DFT results

crystal & space group & system & experiment & method & remark & atomic volume [Å3/atom] \\
\hline
ScZr4TiGe4 & P4/m & - & - & r2SCAN+SOC & - & 19 \\
FeRh$_{2}$In & Pm$\bar{3}$m & - & - & PET-OMat-S (machine-learned potential) & - & 15 \\
MgSn$_{2}$Se$_{3}$ & Immm & - & - & DFT (r2SCAN) & - & 25 \\
HfNbV$_{2}$N$_{4}$ & P4/mmm & - & - & PET-OMat-S (machine-learned potential) & - & 10 \\
InSe & I4/mmm & -1% biaxial strain in the (110) plane & - & DFT (r2SCAN) & - & 25 \\
ordered TiS$_{0.8}$Se$_{1.2}$ & Cm & Cm ordered phase, 47% dissimilar pairs & - & rev-vdW-DF2 & - & 20 \\
IrTeF & P3m1 & - & - & DFT (LDA) & doubtful: it relaxed to a cell whose proportions differ from the given one's by over 8% & 17 \\
bcc La & - & - & La (Fm-3m): volume 37.03 Å³/atom (diffraction) & PET-OMat-S (machine-learned potential) & - & 39 \\
RuRh$_{2}$Al$_{3}$ & P4/mmm & - & - & DFT (PBEsol) & - & 13 \\
V$_{2}$Mn$_{3}$CoSn$_{2}$ & R3m & - & - & MACE-MPA-0 (machine-learned potential) & - & 14 \\
Ga$_{5}$N$_{4}$P & I$\bar{4}$m2 & - & - & MACE-MPA-0 (machine-learned potential) & - & 13 \\
Fe$_{2}$Pt$_{3}$Co$_{7}$ & C2/m & - & - & EAM (force field) & - & 12 \\
TiV$_{3}$C$_{3}$ & R3m & - & - & DFT (r2SCAN) & - & 10 \\
GeSn$_{2}$S$_{3}$Se$_{3}$ & R3 & - & - & rev-vdW-DF2 & - & 23 \\
Ni$_{9}$ZnP$_{2}$ & P4/mmm & - & - & hybrid DFT (HSE06) & - & 11 \\
C$_{13}$H$_{16}$Ru & P2$_{1}$2$_{1}$2$_{1}$ & - & volume 8.90 Å³/atom (150 K, diffraction) & HSE06+D3 & - & 9 \\
zinc-blende Si$_{0.5}$Ge$_{0.5}$ & - & - & - & rSCAN & - & 21 \\
Na$_{3}$Mn$_{2}$BiO$_{6}$ & C2/m & under 10 GPa pressure & - & CHGNet 0.3.0 (machine-learned potential) & - & 11 \\
NaLi2AcSb2 & P-3m1 & - & - & DFT (r2SCAN) & - & 26 \\
Mg$_{2}$Ni$_{2}$Si$_{3}$ & C2/m & under uniaxial strain of +1% in the [100] direction & - & DFT (PBEsol) & - & 14 \\
Ti$_{4}$CrMoNi$_{2}$ & P4/mmm & - & - & PET-OMat-S (machine-learned potential) & - & 14 \\
HgTlN3O6 & R3 & - & - & DFT (PBEsol) & - & 15 \\
WSi$_{2}$ & Pnma & under biaxial strain of -0.8% in the (001) plane & unstrained WSi2 (I4/mmm): volume 13.48 Å³/atom (diffraction) & DFT (r2SCAN) & - & 14 \\
NbO & Pm$\bar{3}$m & under uniaxial strain of +1.5% in the [111] direction & unstrained NbO (Pm-3m): volume 12.44 Å³/atom (diffraction) & DFT (PBEsol) & - & 12 \\